Calculated properties

Task: estimate the HSE06+D3 result for HfGeBr6 [R-3].
Answer: formation energy per atom -1.13 eV per atom

Task: estimate the r²SCAN result for KLi2LuO3 [P3m1].
Answer: formation energy per atom -2.44 eV per atom

Task: estimate the r²SCAN result for lithium magnesium orthosilicate (Li2MgSiO4) [I-42m].
Answer: cell volume per atom 10.0 Å^3/atom
Experimentally, Li2MgSiO4 (P21/c) has a volume of 10.51 Å³/atom (diffraction).

Q: What does r²SCAN+U give for Cs2MnPdF6 [Fm-3m]?
A: The cell volume per atom is 16.4 Å^3/atom.